First-principles data

BaPd5Sb4 (I-4) | r²SCAN | total magnetic moment per atom: 0.00 Bohr magnetons per atom
tetragonal TiV$_4$MoSi$_2$ (P$\bar{4}$m2) | r²SCAN (remark: the magnetic order is undecided) | total magnetic moment per atom: 0.18 Bohr magnetons per atom
monoclinic bismuth ferrite (Cc) | r²SCAN+U | bulk modulus: 80 GPa [experiment: BiFeO3 (R3c): bulk modulus 100 GPa (powder, synchrotron XRD in a diamond anvil cell at room temperature)]
orthorhombic Al$_{15}$Si$_3$P$_{11}$ (Pmm2) | r²SCAN | difference in reflectivity between polarization directions at a wavelength of 555 nm: 12 points
(0001) trigonal MgAl$_4$Ti$_5$N$_{10}$ surface (P3m1) | r²SCAN | surface energy γ: 2.18 J/m^2
rhombohedral InZrSe$_3$ (R$\bar{3}$) | r²SCAN, without spin-orbit coupling, over all directions | effective mass of electrons: 0.70 mₑ
tetragonal ScTiH$_3$ (P4/nmm) | r²SCAN | bulk modulus: 110 GPa
(221) cubic TiTc$_2$Si surface (Fm$\bar{3}$m) | r²SCAN | surface energy γ: 2.52 J/m^2
trigonal In$_5$ON$_4$ (P$\bar{3}$m1) | r²SCAN | total magnetic moment per atom: 0.00 Bohr magnetons per atom
trigonal W$_5$TeO$_{18}$ (P$\bar{3}$) | r²SCAN+U | bulk modulus: 65 GPa
orthorhombic LiAlW$_2$N$_4$ (Pnnm), carriers: holes | HSE06 with spin-orbit coupling where it matters, at 300 K | valence-band DOS effective mass m$_d$* from HSE06: 0.44 mₑ
triclinic Li$_4$Al$_3$Ge$_3$Nb$_5$O$_{25}$ (P1) | r²SCAN | bulk modulus: 173 GPa
orthorhombic tellurium dioxide (Pca2$_1$) | QSGW with the vertex | vertex-corrected QSGW band gap: 4.41 eV | smallest direct gap in vertex-corrected quasiparticle self-consistent GW: 4.70 eV [experiment: TeO2 (P41212): band gap 3.58 eV (powder, 295 K, diffuse reflectance); TeO2 (alpha-TeO2 (paratellurite), P41212): smallest direct gap 3.79 eV (powder, diffuse reflectance spectroscopy)]
tetragonal Pd$_4$Cu$_2$AgH$_3$ (I4mm) | r²SCAN+rVV10 | V/N: 10.6 Å³/atom
orthorhombic Al$_2$Ti$_2$TaNbO$_{12}$ (Pma2) | r²SCAN | ΔE$_f$: -3.19 eV/atom
Si17C18 (Cm) | r²SCAN (remark: without LO-TO splitting) | highest Γ-point phonon frequency: 967 1/cm